First-principles data

Rb2SbBr6 (rubidium hexabromoantimonate(IV)) (space group Fm-3m, cubic) by r2SCAN+rVV10 -> calculated band gap 0.00 eV
Np2RbSe6Tl3 (space group C2/m, monoclinic) by r2SCAN+rVV10 -> electrons per atom (filled shells, Rb 4p) 6.0, band centre from the valence band top (filled shells, Rb 4p) -10.67 eV, electrons per atom (filled shells, Tl 6s) 1.9, band centre from the valence band top (filled shells, Tl 6s) -4.80 eV, electrons per atom (filled shells, Tl 6p) 1.0, electrons per atom (filled shells, Np 6d) 2.3
NiSbY (space group P6_3/mmc, hexagonal), 121Sb Mössbauer spectrum by r²SCAN -> isomer shift against InSb (Sb) 2.60 mm/s, quadrupole coupling (Sb) -0.42 mm/s, field gradient Vzz (Sb) 0.97 ×10²¹ V/m², field gradient's asymmetry (Sb) 0.00
Er2O2Se (erbium oxyselenide) (space group P-3m1, trigonal) by r²SCAN -> volume 16.6 Å³/atom; vs measured: volume 16.79 Å³/atom (diffraction)